First-principles data

Within GGA-PBE, SnSi3 (P-4m2) (+1.8% shear strain between [100] and [001]) is found to have a strain energy Es of 1.357 meV/atom and a σ_shear of 1.011 GPa.

Within PBE+D3(BJ), SnMgO2 (P4mm, #99) is found to have a mean atomic volume of 17.0 A^3/atom.

RuFe (Pm-3m, #221) was studied in WC, where its DOS within ~0.2 eV of EF equals 1.384 states/eV per atom, its Fermi velocity averaged over the Fermi surface equals 3.750 10⁵ m/s, its spin polarization around the Fermi energy equals -14.20 % and its highest spin moment of any atom equals 2.522 μB.

Within MS2, ordered Si1.5Ge0.5C (P3m1, #156) (under 4 GPa pressure) (remark: doubtful: the average over energy may be far from the value at the Fermi level itself, and can even change the other way) is found to have a DOS within ~0.4 eV of EF of 0.197 states/eV per atom.

Within GGA-PBE, NbZr2Mo3N6 (P3m1, #156) is found to have a DOS within ~0.4 eV of EF of 0.587 states/eV per atom and a spin polarization around the Fermi energy of 0.81 %.

Al4B3P7 (Cm) was studied in GGA-PBE (remark: doubtful), where its CBM effective mass equals 0.33 m_0.

WMoP2Cl2 (P-6m2, #187) (under 3 GPa pressure) was studied in PBE+D3(BJ), where its a equals 2.984 Å, its c equals 12.52 Å, its mass density equals 7.095 g/cc, its ⟨dNN⟩ equals 2.484 Å, its shortest P nearest-neighbour distance equals 2.454 Å and its largest P–ligand distance in the first coordination shell equals 2.454 Å.

Ti3TaAl8 (Imm2, #44) (-1% isotropic strain within the (010) plane) was studied in GGA-PBEsol, where its DOS within ~0.4 eV of EF equals 0.465 states/eV per atom, its strain energy Es equals 2.566 meV/atom and its average of the two in-plane principal stresses (tension taken as positive) equals -2.499 GPa.

Cs3Bi (P63/mmc, #194) was studied in r²SCAN, where its mean atomic volume equals 54.9 A^3/atom.

WTi3SSe7 (P3m1, #156) was studied in DFT-LDA, where its calculated Eg equals 0.00 eV.

Co2OTe (P21/m, #11) was studied in GGA-PBE, where its magnetic moment per atom equals 0.00 μB per atom.

Within GGA-PBEsol, CdZnSi2O6 (R3) (remark: doubtful: it includes the strain energy of another functional's geometry) is found to have a formation enthalpy of -2.17 eV atom⁻¹.

Mo2SSe2Te (P3m1) (+1.5% biaxial strain in the (0001) plane) was studied in GW (G0W0 from PBE) (remark: doubtful), where its calculated Eg equals 1.49 eV.

ordered PbS0.5Se0.5 (R-3m, #166) was studied in r²SCAN, where its mean atomic volume equals 27.8 A^3/atom.

Within GGA-PBE, WTiS2Se2 (P-6m2, #187) (remark: doubtful: it includes the strain energy of another functional's geometry) is found to have a formation enthalpy of -0.89 eV atom⁻¹.

ScGaAlInO6 (R3, #146) (+1.5% strain along the [0001] axis, no transverse cell relaxation) was studied in DFT-LDA, where its ⟨dNN⟩ equals 1.955 Å, its shortest O nearest-neighbour distance equals 1.909 Å and its largest O–ligand distance in the first coordination shell equals 2.269 Å.

cubic SrZrO3 was studied in SevenNet-0 (machine-learned potential), where its longitudinal acoustic velocity (polycrystalline average) equals 7.322 km s⁻¹, its transverse sound velocity vt of the polycrystalline aggregate equals 4.113 km s⁻¹ and its ΘD (elastic) equals 555.1 K.

Measurements on Sn (I41/amd) find a volume of 27.06 Å³/atom (298 K, diffraction). Within GFN1-xTB (tight binding), beta-Sn (I41/amd) is found to have a mean atomic volume of 22.2 A^3/atom.

La2Au2GeIn (P3m1) was studied in r²SCAN, where its mean atomic volume equals 25.3 A^3/atom.

AlB5P6 (Cm) was studied in PBE+D3(BJ), where its CBM effective mass equals 0.32 m_0.

GaAlP2 (P-4m2) was studied in GGA-PBE, where its mass density equals 3.157 g/cc, its ⟨dNN⟩ equals 2.382 Å, its a equals 3.895 Å, its c equals 5.500 Å and its average distance from the P site to its 4 nearest neighbors equals 2.384 Å.

Experimentally, Sc3BPb (Pm-3m) has a volume of 19.75 Å³/atom (diffraction). Within GGA-PBE, antiperovskite Sc3BPb is found to have a mean atomic volume of 20.6 A^3/atom.

Within PET-MAD-S 1.6 (machine-learned potential), Mg2Cu4S3Se3 (P3m1) is found to have a mean atomic volume of 20.4 A^3/atom.

HfO2 (Pca21, #29) (-2% isotropic strain within the (001) plane) was studied in GGA-PBE, where its largest Hf–ligand distance in the first coordination shell equals 2.215 Å and its strain along the (001) plane normal equals 1.247 %.

K2TaNbO6 (Pm, #6) (-4.5% biaxial strain parallel to (001), zero out-of-plane strain) was studied in GGA-PBE (remark: doubtful), where its CBM effective mass equals 0.38 m_0.

Within MACE-MPA-0 (machine-learned potential), Bi2RuFeO6 (R3, #146) (-2.4% isotropic strain within the (0001) plane) is found to have a mean atomic volume of 12.8 A^3/atom.

Measurements on TlGaS2 (monoclinic layered, C2/c) find a band gap of 2.46 eV (300 K). Within HSE06@PBE, TlGaS2 (P3m1, #156) is found to have a calculated Eg of 1.12 eV.

MoSbI (P-6m2) was studied in r²SCAN (remark: doubtful: it includes the strain energy of another functional's geometry), where its formation enthalpy equals 0.31 eV atom⁻¹.

MoReS4 (Pm, #6) (+1% strain along the [100] axis, no transverse cell relaxation) was studied in r2SCAN+D3(BJ), where its ⟨dNN⟩ equals 2.383 Å, its shortest S nearest-neighbour distance equals 2.366 Å and its largest S–ligand distance in the first coordination shell equals 2.459 Å.

Within GGA-PBE, Ti3IrSi4 (Pm, #6) (-2.25% strain along the [100] axis, no transverse cell relaxation) is found to have a DOS within ~0.2 eV of EF of 0.585 states/eV per atom.

Within GFN1-xTB (tight binding), In7PAs6 (R3) (remark: without LO-TO splitting) is found to have a highest Γ-point phonon frequency of 326 cm^-1.

Within GGA-PBEsol, Pd2AuNiGe2 (P-6m2, #187) is found to have a DOS within ~0.2 eV of EF of 0.531 states/eV per atom.